Computed values

## (100) AgTbTe2 surface in No. 113, 13.9 Å thin film
DFT (PBEsol) results
remark: not the ground state
E_surf: 0.4 J/m²

## L12 Pt3Cr, zinc atom occupying a platinum lattice site, substitution level 1/24
DFT (r2SCAN) results
a-axis length: 3.891 Å
⟨dNN⟩ (dopant site, 12-fold coordination): 2.726 Å
per-atom volume change ΔV/V0: -0.257 %

## A15 W3Si in Pm-3n, Al substituting for Si, 1 in 8
DFT (PBEsol) results
substitutional energy: 0.0 eV

## SnAg2Ba5 in No. 69, palladium atom occupying a silver lattice site, substitution level 1/8
hybrid DFT (HSE06) results
substitutional energy: -0.9 eV

## FeSeS in No. 14
DFT (PBEsol) results
shear modulus (VRH average): 118.5 GPa
Hill Young's modulus EH: 282.8 GPa
ν (Hill average): 0.193
polycrystalline longitudinal elastic wave velocity vl: 6.973 km s⁻¹
polycrystalline transverse sound velocity: 4.301 km s⁻¹

## TiZrHf3Se10 in No. 8, 2D sheet, 2L
HSE06+D3 results
calculated VBM–CBM gap: 0.9 eV

## (100) ZnHgMg2Se4 surface in No. 121, 14.8 Å thin film
DFT (PBEsol) results
⟨dNN⟩: 2.533 Å
slab thickness d between the centres of the outermost atoms: 14.87 Å
minimum interatomic distance: 2.422 Å

## BiIn2Hg4Sr2Sb in No. 8
DFT (PBEsol) results
atomic volume: 28 Å³/atom

## Ti3PbO7 in No. 11, vanadium atom occupying a titanium lattice site (site 3 of 3), substitution level 1/12
DFT (PBEsol) results
substitutional energy: 2.3 eV

## Mn2YGe2 in No. 139
rSCAN results
average DOS within approximately ±0.4 eV of the Fermi level: 0.513 states/eV per atom
spin polarization ratio near the Fermi energy: -42.03 %
maximum spin magnetic moment on a single atom: 3.734 Bohr magnetons
measured: ordered moment = 2.23 μB (for Mn, 2 K, neutron powder diffraction)

## Ga3Ni4Y2Si in No. 115
DFT (r2SCAN) results
average DOS within approximately ±0.4 eV of the Fermi level: 0.590 states/eV per atom

## ZnSnSeTe in No. 8, neutral selenium vacancy defect, 36-atom supercell, referenced to the pure elements
DFT-LDA results
remark: doubtful: it includes the strain energy of another functional's geometry
ΔEf: 1.9 eV

## AlCo2Ta in No. 225, nickel atom occupying a cobalt lattice site, substitution level 1/16
MACE-MPA-0 (machine-learned potential) results
substitutional energy: 0.1 eV

## Fe6ZrGe6 in No. 191
DFT (PBEsol) results
remark: not the ground state
average DOS within approximately ±0.4 eV of the Fermi level: 0.988 states/eV per atom
spin polarization ratio near the Fermi energy: -39.19 %
maximum spin magnetic moment on a single atom: 1.363 Bohr magnetons
measured: ordered moment = 1.96 μB (for Fe, 2 K, powder neutron diffraction)

## (110) CuNi3 surface in No. 123, 7.0 Å thin film
hybrid DFT (HSE06) results
remark: doubtful: the run may have ended in a false, metastable or unconverged electronic or spin state
work function: 4.2 eV

## CrFrSe2, film with its surfaces parallel to the (11-20) planes, thickness ≈ 8 Å, indices referred to the ordered cell, Na substituted for the outermost Fr
hybrid DFT (HSE06) results
maximum spin magnetic moment on a single atom: 3.236 Bohr magnetons